- intermetallic TiMo5 (C2/m): r²SCAN electron-phonon coupling constant λ 0.290, electrons' mean free path at 300 K 13.29 nm
- alpha-Ta, +2.25% shear strain between [110] and [001]: r²SCAN electron-phonon coupling constant λ 1.033, electrons' mean free path at 300 K 3.320 nm; vs measured: unstrained Ta (Im-3m): electron–phonon coupling constant = 0.68 (tunnelling)
- Ti3MoC2N2 (Cmmm): r²SCAN electron-phonon coupling constant λ 0.700, electrons' mean free path at 300 K 3.466 nm
- tantalum zirconium molybdenum phosphide TaZrMo2P4 (Pmm2), on the lattice of TaNbMo2P4: r²SCAN electron-phonon coupling constant λ 0.247, electrons' mean free path at 300 K 8.980 nm
- MoIr3 (Pm-3m): GGA-PBEsol electron-phonon coupling constant λ 0.467, electrons' mean free path at 300 K 5.591 nm
- intermetallic SrMgInAl2 (Imm2): r²SCAN electron-phonon coupling constant λ 0.240, electrons' mean free path at 300 K 16.74 nm
- CaYCd2 (Fm-3m): r²SCAN electron-phonon coupling constant λ 0.349, electrons' mean free path at 300 K 7.634 nm
- NiSbSe (Pmn21): r²SCAN electron-phonon coupling constant λ 0.376, electrons' mean free path at 300 K 6.651 nm
- Ru3Ir (Pmm2): r²SCAN electron-phonon coupling constant λ 0.442, electrons' mean free path at 300 K 7.669 nm
- intermetallic Y2In3Al3 (Pmmm): r²SCAN electron-phonon coupling constant λ 0.387, electrons' mean free path at 300 K 11.28 nm
- intermetallic BaSrIn (F-43m): r²SCAN (remark: doubtful) electron-phonon coupling constant λ 0.348, electrons' mean free path at 300 K 4.024 nm
- intermetallic BaAuInGa2 (Imm2), on the lattice of BaZnInGa2: GGA-PBEsol electron-phonon coupling constant λ 0.481, electrons' mean free path at 300 K 7.889 nm
- TaW2MoSi8 (Cmmm): r²SCAN electron-phonon coupling constant λ 0.229, electrons' mean free path at 300 K 11.22 nm
- intermetallic ZrWV2 (Fm-3m): r²SCAN (remark: doubtful) electron-phonon coupling constant λ 1.661, electrons' mean free path at 300 K 1.272 nm
- cobalt nickel boride CoNiB2 (Amm2), at 4 GPa: GGA-PBEsol electron-phonon coupling constant λ 0.342, electrons' mean free path at 300 K 6.241 nm
- intermetallic WTa (Fd-3m), on the lattice of WMo: r²SCAN electron-phonon coupling constant λ 0.362, electrons' mean free path at 300 K 12.68 nm
- intermetallic ZrVW (Imma): r²SCAN electron-phonon coupling constant λ 0.450, electrons' mean free path at 300 K 3.322 nm
- intermetallic MgRhPdZn (F-43m): r²SCAN electron-phonon coupling constant λ 0.126, electrons' mean free path at 300 K 32.20 nm
- rhenium germanide ReGe (P2_13): r²SCAN electron-phonon coupling constant λ 0.807, electrons' mean free path at 300 K 1.699 nm
- vanadium niobium antimonide V2NbSb (Ama2): GGA-PBEsol (remark: doubtful) electron-phonon coupling constant λ 0.330, electrons' mean free path at 300 K 3.887 nm
- Lu4NO3 (Pm-3m), on the lattice of Sc4NO3: r²SCAN electron-phonon coupling constant λ 0.600, electrons' mean free path at 300 K 7.559 nm
- intermetallic W3Nb (Pmm2): r²SCAN electron-phonon coupling constant λ 0.687, electrons' mean free path at 300 K 3.528 nm
- ZrNbCN (P2_1/m): r²SCAN electron-phonon coupling constant λ 0.729, electrons' mean free path at 300 K 3.975 nm
- intermetallic TaNb (Cmme), on the lattice of TaW: GGA-PBEsol electron-phonon coupling constant λ 1.064, electrons' mean free path at 300 K 3.272 nm; vs measured: unstrained TaNb (alloy, Im-3m): electron–phonon coupling constant = 0.78 (by McMillan's formula, from measured Tc and Debye temperature)
- intermetallic HfTiMoPd (F-43m): r²SCAN electron-phonon coupling constant λ 0.124, electrons' mean free path at 300 K 16.53 nm
- Zr2CS MAX phase (P6_3/mmc), -3% biaxial strain in the (10-10) plane: GGA-PBEsol electron-phonon coupling constant λ 0.134, electrons' mean free path at 300 K 24.39 nm
- Ti3CN2 (Cm): r²SCAN (remark: doubtful) electron-phonon coupling constant λ 1.408, electrons' mean free path at 300 K 1.053 nm
- intermetallic V6AgNi (Pm-3): GGA-PBEsol (remark: doubtful) electron-phonon coupling constant λ 1.486, electrons' mean free path at 300 K 0.737 nm
- intermetallic LaAu (Cmcm): GGA-PBEsol electron-phonon coupling constant λ 0.342, electrons' mean free path at 300 K 7.235 nm
- Sc3AlO (Pm-3m), on the lattice of Sc3GaO: GGA-PBEsol electron-phonon coupling constant λ 0.319, electrons' mean free path at 300 K 5.642 nm
- calcium lanthanum silicide CaLaSi2 (Cmcm), on the lattice of BaLaSi2: GGA-PBEsol electron-phonon coupling constant λ 0.354, electrons' mean free path at 300 K 5.359 nm
- intermetallic W2IrNi (Pmmm), on the lattice of W2IrPt: GGA-PBEsol electron-phonon coupling constant λ 0.570, electrons' mean free path at 300 K 5.393 nm